Computed values

Crystal, Symmetry, Case, Theory, Remark, Result, expt.
orthorhombic ScTcB₂, #62, -, r2SCAN, -, atomic volume 11.4 A^3/atom, -
rhombohedral Ca₂Sn₂GeTe₅, #166, -, r2SCAN, -, atomic volume 31.4 A^3/atom, -
trigonal Cd₂TlAsTe, #156, -, r2SCANh, -, magnetic moment 0.00 μ_B/atom, -
rhombohedral Rb₂LiGaF₆, #166, -, r2SCAN, -, εs 7.1, -
Li2TbIn, Fm-3m, "temperature: 300, doping: 20", PBEsol, 4f levels left out, "electron conductivity effective mass m*c (n = 10²⁰ cm⁻³, T = 300 K) 0.31 m₀; n-type Fermi surface complexity factor Nv*K* at 10²⁰ cm⁻³ and 300 K 8.7; inertial (conductivity) effective mass at 300 K with 10²⁰ holes/cm³ 0.42 m₀; p-type Fermi surface complexity factor Nv*K* at 10²⁰ cm⁻³ and 300 K 3.5", -
orthorhombic Ga₂Se₂S, #44, -, r2SCAN+rVV10, without LO-TO splitting, highest Γ-point phonon frequency 390 cm⁻¹, -
tetragonal Sr₂MnSi₂O₇, #113, -, r2SCAN, -, atomic volume 14.2 A^3/atom, "volume 14.21 Å³/atom (293 K, diffraction)"
cubic K₃VO₄, #198, -, r2SCAN+rVV10, -, magnetic moment 0.00 μ_B/atom, -